Calculated properties

With DFT-HSE06, we obtain for Cd2Sn3O8 (C2/m) a computed electronic band gap of 2.9 eV.

With DFT-PBEsol, we obtain for Ge2SiC (P-4m2) (+2.25% uniaxial strain along [110], other dimensions held) a computed electronic band gap of 0.0 eV.

In experiments on unstrained PtSn (B8_1, P63/mmc), the band gap is 0 eV (a metal, no gap). With DFT-HSE06, we obtain for hexagonal PtSn (+0.8% biaxial strain in the (11-20) plane) a computed electronic band gap of 0.0 eV.

Calculations on TiCuAl (Immm) with SCAN yield a computed electronic band gap of 0.0 eV.

In the lab, Al0.75Ga0.25N (alloy, wurtzite, P63mc) shows a band gap of 5.25 eV (film, 300 K, deep-UV photoluminescence). With DFT-HSE06, we obtain for GaAl3N4 (C2/m) (-3% biaxial strain in the (001) plane, other dimensions held) a computed electronic band gap of 4.9 eV.

With HSEsol, we obtain for B4P3Sb (Amm2) (+1.5% uniaxial strain along [001]) a computed electronic band gap of 0.9 eV.

Calculations on Zn2SnSiSb4 (I-4) with DFT-HSE06 yield a computed electronic band gap of 0.9 eV.

With DFT-PBEsol, we obtain for BaNaMg2In2 (P-3m1) (on the lattice of BaCaMg2In2) a computed electronic band gap of 0.0 eV.

Calculations on Pb3Si11 (I-4m2) with SOGGA yield a computed electronic band gap of 0.0 eV.

Calculations on Ga4Al3N7 (R3m) with HISS yield a computed electronic band gap of 3.9 eV.

With DFT-r2SCAN, we obtain for WVTe4 (Amm2) (remark: doubtful: the gap is so narrow that the bands may be crossed or inverted) a computed electronic band gap of 0.1 eV.

With HISS+SOC, we obtain for InAl2SbAs2 (Immm) a computed electronic band gap of 0.0 eV.

With DFT-r2SCAN, we obtain for Au2CdGeS3Te (Cm) a computed electronic band gap of 0.2 eV.

In the lab, Ti (P63/mmc) shows a band gap of 0 eV (a metal, no gap). Calculations on alpha-titanium with PBEsol+DMFT yield a computed electronic band gap of 0.0 eV.

Calculations on CuIn3As2S2 (P-4m2) (on the lattice of CuIn3P2S2) with HSE12s yield a computed electronic band gap of 1.0 eV.

With DFT-PBEsol, we obtain for TiZn2 (P-62m) (on the lattice of ScZn2) a computed electronic band gap of 0.0 eV.